Simulation summary

As1 Ga1 Hg1 Te1 in P3m1, #156; r²SCAN; bulk modulus B: 51 GPa
Fe6 Ga1 Mn1 O18 Sc4 in P2_1/c, #14; r2SCAN+U+rVV10; bulk modulus B: 189 GPa
Ge1 Mn1 O3 in P6_3/mmc, #194; r²SCAN; bulk modulus B: 173 GPa
As1 Cs4 F15 Mn3 in P4/nmm, #129; r2SCAN+U; bulk modulus B: 22 GPa
Ca3 N6 Ti2 V1 in P-1, #2; r²SCAN; bulk modulus B: 132 GPa
Cs4 Si1 Te4 in P-43m, #215; r²SCAN; bulk modulus B: 10 GPa
O4 Si1 V2 in Fddd, #70; r²SCAN; bulk modulus B: 148 GPa
Fe2 S8 Si1 Zn3 in Aem2, #39; r²SCAN; bulk modulus B: 46 GPa
F3 Sc1 in P3_121, #152; r²SCAN; bulk modulus B: 42 GPa; vs lab value: F3 Sc1 (Pm-3m): bulk modulus 60 GPa (powder, high-pressure diffraction in silicone oil)
Cu1 In1 Mn1 O5 Zn2 in R3m, #160; r2SCAN+U; bulk modulus B: 138 GPa
Ag1 Ga1 S2 in R-3m, #166; r²SCAN; bulk modulus B: 86 GPa; vs lab value: Ag1 Ga1 S2 (chalcopyrite, I-42d): bulk modulus 60 GPa
La1 Mo1 O3 in Pnma, #62; r2SCAN+U; bulk modulus B: 177 GPa
P1 S4 Sc1 in P-1, #2; r2SCAN+rVV10; bulk modulus B: 18 GPa
Au1 In1 O4 Zn2 in R-3m, #166; r²SCAN; bulk modulus B: 145 GPa
RhB in P63/mmc; PBEsol; bulk modulus B: 303 GPa
Li2CuScN2 in R-3m; PBEsol; bulk modulus B: 133 GPa
Fe1 Ni2 O6 Sb1 in Pna2_1, #33; r2SCAN+U; bulk modulus B: 161 GPa
B1 Be1 W1 in P-6m2, #187; r²SCAN; bulk modulus B: 287 GPa
NiPdSi in P-62m; r²SCAN; bulk modulus B: 205 GPa
Cd12 Na2 S13 Se2 in P1, #1; r2SCAN+rVV10; bulk modulus B: 50 GPa
Li5Rh3O8 in R-3m; r²SCAN; bulk modulus B: 123 GPa
In1 Sb1 Sn3 in Imma, #74; r2SCAN+rVV10; bulk modulus B: 54 GPa
Ge1 In1 O6 Ru1 in P-31c, #163; r²SCAN; bulk modulus B: 187 GPa
O6 Ta2 V1 in Pbcn, #60; r²SCAN; bulk modulus B: 164 GPa